Computed values

crystal & symmetry & case & functional & remark & result & experimental value \\
\hline
Cr4Mn3AgO12 & Im-3 & - & PBE+U & - & formation energy -1.95 eV per atom & - \\
SnSc$_2$Te$_4$ & - & nanosheet & PBEsol & without LO-TO splitting & highest zone-center phonon frequency 238 cm⁻¹ & - \\
LiCdAuSn & F$\bar{4}$3m, no. 216 & - & LDA & - & formation energy -0.31 eV per atom & - \\
Hf$_4$SeS$_3$Te$_4$ & - & nanosheet, -1% biaxial strain in its plane & PBE & doubtful & work function 4.72 eV & - \\
MgCd2ZnS4 & Pm & +2.4% biaxial strain in the (001) plane, other dimensions held & LDA & - & hole mass (harmonic mean over directions) 0.419 m_e; energy relative to the unstrained cell 12.35 meV/atom; mean in-plane stress, positive in tension 3.566 GPa & - \\
rhombohedral potassium metaniobate & - & -2.4% uniaxial strain along [11-20], other dimensions held & HSE06@PBE & - & theoretical band gap 4.02 eV & - \\
La3Ti2N3O4 & Immm & - & RPBE & - & theoretical smallest direct gap 1.082 eV & - \\
InGa5PAs5 & Cm & +3% biaxial strain in the (010) plane & PBE & - & energy relative to the unstrained cell 16.26 meV/atom; mean in-plane stress, positive in tension 3.602 GPa & - \\
CoNiAl$_2$ & Pm, no. 6 & - & PBEsol & - & volume 12.0 Å³ per atom & - \\
yttrium monoaluminate & R32, no. 155 & - & PBEsol & - & mean electron effective mass 0.48 electron masses & - \\
Fe$_4$Ta$_2$O$_9$ & P$\bar{3}$c1, no. 165 & +0.75% biaxial strain in the (0001) plane & PBE & - & density of states within about 0.4 eV of the Fermi level 0.529 states/eV per atom; spin polarisation near the Fermi level -99.90 %; largest spin moment on one atom 3.601 μB; energy relative to the unstrained cell 0.856 meV/atom; mean in-plane stress, positive in tension 1.803 GPa & - \\
LaRhGe$_3$ & I4mm, no. 107 & +1.2% biaxial strain in the (110) plane & PBEsol & - & volume 19.7 Å³ per atom & - \\
Ni$_2$InSb & P2$_1$, no. 4 & at 16 GPa & LDA & - & volume 14.2 Å³ per atom & - \\
Hg2OI & C2/c & +1.6% uniaxial strain along [100], other dimensions held & PET-MAD-S 1.6+D3(BJ) (machine-learned potential) & - & energy relative to the unstrained cell 2.191 meV/atom; uniaxial stress, positive in tension 1.712 GPa & - \\
Mn$_2$NiAgSb$_2$ & R3m, no. 160 & on the lattice of Mn2NiCuSb2 & RPBE & - & density of states within about 0.2 eV of the Fermi level 0.368 states/eV per atom; spin polarisation near the Fermi level -3.47 %; largest spin moment on one atom 3.903 μB & - \\
MnFe$_6$Co & P4/mmm, no. 123 & P4/mmm order with 0% unlike pairs & revPBE & - & net magnetic moment 2.08 μB per atom & - \\
BiGe$_2$InTe$_5$ & P3m1, no. 156 & - & rev-vdW-DF2 & - & volume 30.2 Å³ per atom & - \\
CsCl-type LiAg & Pm-3m & - & PBE & - & volume 16.1 Å³ per atom & volume = 15.90 Å³/atom (diffraction) \\
manganese(IV) oxide & P4$_2$nm, no. 102 & at 12 GPa & r²SCAN & - & change in volume -4.169 % & - \\
Sn$_3$As$_4$ & P6$_3$/m, no. 176 & - & PBE & - & volume 34.2 Å³ per atom & - \\
CdCl2 & R-3m & +1.5% uniaxial strain along [1-100], other dimensions held & LDA & - & energy relative to the unstrained cell 1.049 meV/atom; uniaxial stress, positive in tension 0.961 GPa & - \\
CuIn2 & P-3m1 & at 4 GPa & PET-MAD-S 1.6 (machine-learned potential) & without LO-TO splitting & highest zone-center phonon frequency 212 cm⁻¹ & - \\
BaSr$_2$Ti$_3$O$_9$ & P4/mmm, no. 123 & +0.8% biaxial strain in the (001) plane & PET-OMat-S (machine-learned potential) & - & energy relative to the unstrained cell 1.619 meV/atom; mean in-plane stress, positive in tension 2.538 GPa & - \\
Mg$_2$AsF & R$\bar{3}$m, no. 166 & at 10 GPa & LDA & - & theoretical smallest direct gap 1.647 eV & - \\